{"formula": "V4CrS4", "sg": "#87", "xc": "PBEsol", "atomic volume [A^3/atom]": 13.4}
{"formula": "CsH (cesium hydride)", "sg": "#221", "case": "biaxial ε∥ = +1%, (111) plane", "xc": "PBEsol", "atomic volume [A^3/atom]": 26.3, "lab value": "unstrained CsH (Fm-3m): volume = 32.40 Å³/atom (diffraction)"}
{"formula": "niccolite (nickel arsenide)", "case": "biaxial ε∥ = +1.5%, (10-10) plane", "xc": "r2SCAN", "atomic volume [A^3/atom]": 14.3, "lab value": "unstrained NiAs (P63/mmc): volume = 14.07 Å³/atom (diffraction)"}
{"formula": "Ru2In3Pb", "sg": "#47", "xc": "PBEsol", "atomic volume [A^3/atom]": 21.3}